Computed values

[PBE+U] CrCsGeO4 in Pna2_1, no. 33: volume = 18.7 Å³/atom
[WC] 4H-CdI2 in P63mc: calculated smallest direct gap = 2.222 eV [expt.: smallest direct gap 3.8 eV (at an unstated temperature, by optical reflectivity, on a single crystal)]
[GFN1-xTB (tight binding)] InAlP2 in P-4m2, +2% uniaxial strain along [001]: volume = 23.9 Å³/atom
[DFT (PBEsol)] CdHgSeTe in Amm2, no. 38: volume = 26.5 Å³/atom